First-principles data

When SnSiO4 (Cmmm) (on the lattice of SnGeO4) is calculated with DFT-PBEsol, the calculated band gap is 1.12 eV.
We ran DFT (r2SCAN) on orthorhombic magnesium cadmium telluride MgCd₃Te₄ (Amm2) and found that its volume is 34.9 Å³/atom.
We ran DFT (r2SCAN) on In2Al2As3Bi (Pm) and found that its density is 5.371 g/cm³, its mean distance to the nearest neighbour is 2.536 Å, its lattice constant a is 6.057 Å, its lattice constant b is 4.284 Å, its lattice constant c is 8.546 Å and its β of the conventional cell is 90.28 °.
When orthorhombic hafnium titanium oxide HfTi₃O₈ (C222) (+1.5% uniaxial strain along [100]) is calculated with hybrid DFT (HSE06), the calculated smallest direct gap is 3.721 eV.
When monoclinic Sn₂Pt₂S₇Se (Cm) (-1% uniaxial strain along [010]) is calculated with DFT-PBE, the lattice constant a is 12.69 Å, the lattice constant b is 7.215 Å, the lattice constant c is 7.446 Å, the density is 5.541 g/cm³, the mean distance to the nearest neighbour is 2.444 Å and the shortest distance from Sn to its first shell of neighbours is 2.578 Å.
When orthorhombic TiSiO₄ (Cmmm) (+1% uniaxial strain along [001]) is calculated with DFT-PBEsol, the energy relative to the unstrained cell is 1.252 meV/atom and the uniaxial stress, positive in tension is 4.431 GPa.
We ran DFT (LDA) on monoclinic magnesium zinc oxide Mg₃Zn₅O₈ (Pm) and found that its formation energy is -2.20 eV/atom.
We ran DFT-PBEsol on tetragonal titanium niobium nitride TiNbN₂ (P4/mmm) (remark: doubtful) and found that its mean Fermi velocity is 7.714 10⁵ m/s.
When hexagonal ScB₅N₆ (P6̄2m) is calculated with PBE+D3(BJ), the volume is 9.4 Å³/atom.
When alpha-BeCl₂ is calculated with r2SCAN+D3(BJ), the density is 2.049 g/cm³, the mean distance to the nearest neighbour is 2.026 Å, the lattice constant b is 9.684 Å, the lattice constant c is 5.201 Å and the mean distance from the Cl site to its 2 nearest neighbours is 2.026 Å. Measurements on it find a density of 1.89 g/cm³ (α' (metastable, orthorhombic body-centred, SiS2 type), X-ray) and a = 5.285, b = 9.807, c = 5.227 Å (diffraction, on the paper's own axes).
We ran PBE+U on rhombohedral rubidium strontium manganese fluoride Rb₄SrMn₃F₁₂ (R3̄m) and found that its volume is 18.9 Å³/atom.
We ran DFT (LDA) on 4H-SiC (P63mc) (+0.75% biaxial strain in the (0001) plane) and found that its energy relative to the unstrained cell is 1.753 meV/atom and its mean in-plane stress, positive in tension is 4.528 GPa.
When hexagonal HfAuGa intermetallic (P6̄m2) is calculated with vdW-DF-C09, the density of states within about 0.2 eV of the Fermi level is 0.461 states/eV per atom.
We ran DFT (LDA) on wurtzite BP and found that its volume is 11.4 Å³/atom. Measurements on BP (F-43m) find a volume of 11.77 Å³/atom (diffraction).
When Cs2SnBr2I4 (Imm2) (+0.8% uniaxial strain along [001]) is calculated with HSE06@PBE, the calculated smallest direct gap is 1.246 eV. In the lab, Cs2SnBr2I4 (alloy, Fm-3m) shows a band gap of 1.4 eV (film, from diffuse reflectance spectra).
When monoclinic gold iron oxide AuFeO₃ (Cm) is calculated with DFT (r2SCAN), the magnetic moment is 0.02 μB/atom.